Formula	Symmetry	Theory	Remark	Result	lab value
Ba2SbCl	Pnma	HSE06 hybrid DFT	-	computed VBM–CBM gap 1.16 eV	-
NaHF5B	P-1	r2SCAN meta-GGA	-	mass density 2.12 g cm⁻³; energy relative to competing phases 19 meV per atom; atomization energy per atom 4.53 eV atom⁻¹	-
LiNiO2	P21/c	HSE06 hybrid DFT	-	HSE06 band gap 2.17 eV	LiNiO2 (R-3m): band gap 0.4 eV (powder)
FeHg4Se5	Cm	r2SCAN meta-GGA	-	atomic volume 28.1 A^3/atom	-
AuPd2NiFe4	P4/mmm	r2SCAN meta-GGA	-	E_form -0.06 eV atom⁻¹	-
AgPtGd	Pnma	r2SCAN meta-GGA	-	mass density 12.17 g cm⁻³; energy relative to competing phases 29 meV per atom; atomization energy per atom 5.01 eV atom⁻¹; density of states at the Fermi level 0.42 per eV per atom	-
CrLi2O3	C2/c	r²SCAN+U	-	maximum magnetic moment on an individual atom 1.67 μB; magnetisation μ_0M 0.00 T; E(lowest non-FM order) − E(FM) -23 meV per magnetic atom	-
CsCl-type PdMg	Pm-3m	r2SCAN meta-GGA	-	atomic volume 15.7 A^3/atom	volume 15.19 Å³/atom (diffraction)
Ba3Bi2TeO9	P-3	r2SCAN meta-GGA	-	magnetic moment per atom 0.00 Bohr magnetons per atom	-
SnRhLu	P-62m	r2SCAN meta-GGA	-	E_form -0.92 eV atom⁻¹	-
Fe2La2SrO7	I4mm	r²SCAN+U	-	computed VBM–CBM gap 2.68 eV	-
LiSrN	P42/mmc	r2SCAN meta-GGA	-	mass density 3.34 g cm⁻³; energy relative to competing phases -15 meV per atom; atomization energy per atom 3.33 eV atom⁻¹	-
AgKS	Fddd	r²SCAN+rVV10	-	G-modulus 6 GPa; Young's modulus 17 GPa	-
MoMnO4	I41/a	r2SCAN meta-GGA	-	mass density 5.26 g cm⁻³; energy relative to competing phases 51 meV per atom; atomization energy per atom 5.48 eV atom⁻¹	MoMnO4 (α, C2/m): density 4.05 g/cm³ (297 K, pycnometry)
SiB5C	C2/m	DFT (PBE)	-	E_form 0.02 eV atom⁻¹	-
NaCoS2	P-3m1	r2SCAN meta-GGA	-	atomic volume 16.1 A^3/atom	-
TaPb2LiO5	P4mm	vdW-DF-cx	-	atomic volume 14.7 A^3/atom	-
MnCuK2F6	Cmc21	r²SCAN+U	-	E_form -2.72 eV atom⁻¹	-
MgCrO3	Pc	r²SCAN+U+rVV10	the magnetic order is undecided	magnetic moment per atom 0.40 Bohr magnetons per atom	-
TiHgTl2Se4	I-42m	r²SCAN with spin-orbit coupling	-	spin splitting at the top of the valence band with the r2SCAN meta-GGA 0.000 meV; conduction-band-edge spin splitting calculated with r²SCAN 25 meV; Rashba parameter at the conduction band minimum (r2SCAN) 0.37 eV Å; fraction of the CBM spin texture along a single axis (r2SCAN) 50 %; overall single-axis fraction of the CBM spin texture (r2SCAN) 50 %	-
Rb2AgCuF6	Fm-3m	r2SCAN meta-GGA	-	mass density 5.00 g cm⁻³; atomization energy per atom 3.61 eV atom⁻¹	-
IrSi3P3	Cm	r²SCAN+rVV10	-	atomic volume 16.6 A^3/atom	-
HfNiAc2O6	P21/c	r2SCAN meta-GGA	-	magnetic moment per atom 0.00 Bohr magnetons per atom	-
CaN	R-3m	r2SCAN meta-GGA	the magnetic order is undecided	maximum magnetic moment on an individual atom 0.87 μB; magnetisation μ_0M 0.00 T; magnitude of the spin polarisation P at the Fermi energy 0.0 %; E(lowest non-FM order) − E(FM) -2 meV per magnetic atom	-